First-principles data

Crystal, Space group, Case, experimental value, Method, Result
RbKSn2O3, No. 166, -, -, r²SCAN+rVV10, E_f -1.62 eV per atom
Ba2Ti3O8, No. 100, -, -, r²SCAN, magnetization M 0.00 μ_B/atom
MgCdZn2S4, No. 121, "temperature: 300, grain: 20", -, "Boltzmann equation in PET-MAD, on a structure that the potential relaxed and DFT didn't", mean phonon thermal conductivity κ_ph at 300 K and 20 nm grain size from the Boltzmann transport equation with a machine-learned interatomic potential 2.15 W m⁻¹ K⁻¹
In4Te, I4/m, -, -, r²SCAN+rVV10, magnetization M 0.00 μ_B/atom
Nb4Cr2Si5(010) surface, No. 72, -, -, r²SCAN, surface formation energy 2.09 J/m^2
D03 FeCo3, -, -, -, r²SCAN, calculated density 8.64 g/cm³; energy above the convex hull of competing phases 29 meV/atom; atomisation energy per atom 4.79 eV per atom; D(E_F) 0.89 per eV per atom
BaZr(PO4)2, No. 164, -, -, r²SCAN, atomic volume 15.1 Å³/atom
NaLiGa2Si4O12, No. 5, -, -, r²SCAN, "r2SCAN-BTE κ_l ∥ a at 300 K 3.18 W m⁻¹ K⁻¹; lattice contribution to the thermal conductivity along b at 300 K (Boltzmann transport, r2SCAN meta-GGA) 3.54 W m⁻¹ K⁻¹; phonon thermal conductivity along the c axis at 300 K from r2SCAN Boltzmann transport calculations 5.14 W m⁻¹ K⁻¹; phonon mean free path at which the normalized cumulative κ_L reaches 0.5 (BTE with r2SCAN, T = 300 K) 20.6 nm; isotope-pure κ_ph at T = 300 K, averaged over directions (BTE, r2SCAN) 4.03 W m⁻¹ K⁻¹; Γ_4ph/Γ_total of heat-carrying phonons at 300 K (r2SCAN, BTE) 14.3 %"
BaY2PdO5, No. 127, "temperature: 300, mass of: Ba, mass: 40.0", -, "Boltzmann equation in r²SCAN, with Ba's mass set to 40", "share of κ_lat due to interband phonon tunnelling at 300 K (r2SCAN, Boltzmann equation, mass substitution on one element) 14.16 %; 4-phonon to total scattering rate ratio τ_4ph⁻¹/τ_tot⁻¹ for heat-carrying modes with one element's mass rescaled (phonon BTE, r2SCAN, 300 K) 10.0 %; phonon mean free path at 50% cumulative lattice thermal conductivity at 300 K (BTE, r2SCAN, one element's mass changed) 11.9 nm; lattice thermal conductivity along the a axis at 300 K from the Boltzmann transport equation in r2SCAN with the atomic mass of one element changed 3.17 W m⁻¹ K⁻¹; κ_l,b (300 K, BTE, r2SCAN, mass substitution on one element) 3.17 W m⁻¹ K⁻¹; r²SCAN Boltzmann transport lattice thermal conductivity κ_lat along c at 300 K with an artificial mass for one element 4.79 W m⁻¹ K⁻¹"
HfMoC2, No. 194, -, -, r²SCAN, modulus of elasticity in shear 210 GPa; modulus of elasticity 512 GPa
Sr2OTe(001) surface, No. 129, -, -, r²SCAN+rVV10, IP 4.50 eV
PtTeO4, P42/m, -, -, r²SCAN, magnetization M 0.00 μ_B/atom
CZTS, No. 82, temperature: 300, "thermal conductivity 5.1 W/(m K) (single crystal, 295 K, 3-omega method)", HSE06, "lattice thermal conductivity along the most conductive direction at 300 K from the Boltzmann transport equation with HSE06 8.91 W m⁻¹ K⁻¹; orientation-averaged phonon thermal conductivity at 300 K excluding phonon-isotope scattering (BTE with the HSE06 hybrid functional) 8.59 W m⁻¹ K⁻¹; fractional four-phonon scattering rate Γ_4/Γ_tot of heat-carrying phonons at 300 K from the HSE06 Boltzmann transport equation (BTE) 17.9 %; phonon mean free path at 50% cumulative lattice thermal conductivity at 300 K (BTE, HSE06) 261.1 nm; κ_lat (a axis, 300 K, HSE06 BTE) 8.33 W m⁻¹ K⁻¹; lattice thermal conductivity along the b axis at 300 K from the Boltzmann transport equation with HSE06 8.33 W m⁻¹ K⁻¹"
La3ScS6, No. 148, -, -, r²SCAN+rVV10, magnetization M 0.00 μ_B/atom
Cu5Zn2Ge, No. 139, -, -, anisotropic Eliashberg theory in r²SCAN, r2SCAN superconducting critical temperature from the anisotropic Eliashberg equations 0.0 K
WC-type HfS, P-6m2, -, -, r²SCAN, modulus of elasticity in shear 101 GPa; modulus of elasticity 250 GPa
NbNiAs2, No. 62, -, -, r²SCAN, calculated density 8.11 g/cm³; energy above the convex hull of competing phases 0 meV/atom; atomisation energy per atom 4.75 eV per atom; D(E_F) 0.38 per eV per atom
Hf2ZrSi2, No. 65, -, -, r²SCAN, modulus of elasticity in shear 103 GPa; modulus of elasticity 249 GPa
Zr3Mn4Ge4, Immm, -, -, r²SCAN, magnetization M 0.00 μ_B/atom
Sc5Ga2Bi, No. 140, -, -, r²SCAN, atomic volume 22.0 Å³/atom
Pr3Pt8Ga3, Immm, -, -, r²SCAN, modulus of elasticity in shear 31 GPa; modulus of elasticity 86 GPa
CdZn2Se3, No. 9, -, -, HSE06, calculated E_g^dir 2.07 eV
In2F3, No. 12, -, -, r²SCAN, E_f -2.25 eV per atom
Ti2GeN, No. 194, element: Ge, -, "a learned potential, harmonic, on a structure that the potential relaxed and DFT didn't", "frequency of the softest zone-centre optic mode with a machine-learning interatomic potential (negative when imaginary) 104 1/cm; highest Γ-point phonon frequency without LO-TO splitting (machine-learning potential) 603 1/cm; lowest phonon frequency at cell-doubling wavevectors from a machine-learning potential (negative if imaginary) 62 1/cm; MLIP minimum phonon frequency ω_min (negative if imaginary, otherwise 0) 0 1/cm; upper limit of the phonon spectrum predicted by an ML potential 603 1/cm; ⟨ω_ph⟩ (ML potential) 316 1/cm"
Sc6GeS3, C2/m, -, -, linear response in r²SCAN, EPC constant λ calculated with r2SCAN 0.32
CuSn2Sb3, No. 156, -, -, r²SCAN+rVV10, calculated density 6.70 g/cm³; energy above the convex hull of competing phases 104 meV/atom; atomisation energy per atom 3.15 eV per atom; D(E_F) 0.46 per eV per atom
NaSi, C2/c, -, "volume 24.23 Å³/atom (293 K, diffraction)", r²SCAN, atomic volume 23.7 Å³/atom
Zr3Si(201) surface, No. 86, -, -, r²SCAN, surface formation energy 1.97 J/m^2
Sc3ZrO, No. 123, -, -, r²SCAN+rVV10, calculated density 4.30 g/cm³; energy above the convex hull of competing phases 111 meV/atom; atomisation energy per atom 5.49 eV per atom; D(E_F) 1.04 per eV per atom
SrMg3GeN4, No. 8, -, -, r²SCAN, E_f -0.84 eV per atom
Ac5Pt2O12, C2/m, (10-1) surface, -, r²SCAN, work function Φ 3.30 eV
ordered In0.5Al0.5N, No. 33, -, -, "r²SCAN+rVV10 with independent particles and HSE06's gap, at 589 nm", birefringence Δn at 589 nm for a photon energy below the direct gap 0.067; n at 589 nm (for ħω < direct E_g) 2.36